DFT results

## VTaO5 in I4mm, no. 107
PBE results
volume: 17.4 Å³/atom
experiment: VTaO5 (Pnma): volume 16.19 Å³/atom (diffraction)

## Ga2InP2As in P3m1, no. 156, at 2 GPa
rev-vdW-DF2 results
volume: 22.9 Å³/atom

## rock-salt niobium(IV) carbide in Fm-3m, no. 225
PBE results
bulk modulus: 302 GPa
experiment: bulk modulus 307 GPa (initial value from lattice parameter compression, shock-based marker pressure scale, high-pressure X-ray diffraction)

## In2CuGeO6 in P-6m2, no. 187, +3% (11-20) biaxial strain
CHGNet 0.3.0 (machine-learned potential) results
energy relative to the unstrained cell: 3.999 meV/atom
mean in-plane stress, positive in tension: 2.303 GPa